First-principles data

Crystal	Symmetry	Case	Method	Remark	Maximum zone-center phonon frequency (no LO-TO splitting) [cm^-1]	experiment
rock-salt NaCl	Fm-3m	+2% uniaxial strain along [001], other dimensions held	PET-MAD-S 1.6 (machine-learned potential)	without LO-TO splitting	174	NaCl (Fm-3m): highest zone-centre phonon = 164 cm⁻¹ (film, far-infrared transmission)